| formula | symmetry | system | method | remark | volume per atom [Å^3/atom] | measured |
|---|---|---|---|---|---|---|
| Al2Ga4SbPAs4 | Cm | - | PBEsol | - | 23.2 | - |
| K$_{2}$NaHfOF$_{5}$ | I4mm | - | PBEsol | - | 15.6 | - |
| Sr$_{3}$Mg$_{4}$Y | P4/mmm | - | PBEsol | - | 32.7 | - |
| PbSn$_{4}$CdSe$_{6}$ | P2/m | - | PBEsol | - | 26.1 | - |
| SrPtGe3 | I4mm | -4.5% biaxial strain in the (001) plane | rev-vdW-DF2 | - | 20.6 | - |
| Sn4Si9C | Cm | -1.6% uniaxial strain along [001] | GFN1-xTB (tight binding) | - | 21.0 | - |
| Pd$_{2}$Ni$_{3}$In$_{2}$ | C2/m | - | MACE-MPA-0 (machine-learned potential) | - | 14.8 | - |
| AuAgIn$_{2}$ | P3m1 | P = 2 GPa | MACE-MPA-0 (machine-learned potential) | doubtful: it relaxed to a cell whose proportions differ from the given one's by over 8% | 21.3 | - |
| kesterite-type Cu$_{2}$ZnSiS$_{4}$ | - | - | r²SCAN | - | 17.9 | Cu2ZnSiS4 (Pmn21): volume = 18.26 Å³/atom (296 K, diffraction) |
| Co$_{2}$Ni$_{3}$Pt$_{5}$Cu$_{6}$ | P1 | P1-type order, 62% pairs of dissimilar atoms | r²SCAN | - | 12.6 | - |
| Pt$_{3}$In | I4/mmm | uniaxial [110] strain of +0.8% | HSE03 | - | 16.3 | unstrained Pt3In (Pm-3m): volume = 15.86 Å³/atom (diffraction) |
| SrMnZnSb | P4/nmm | - | HISS | not the ground state; doubtful: it relaxed to a cell whose proportions differ from the given one's by over 8% | 28.2 | - |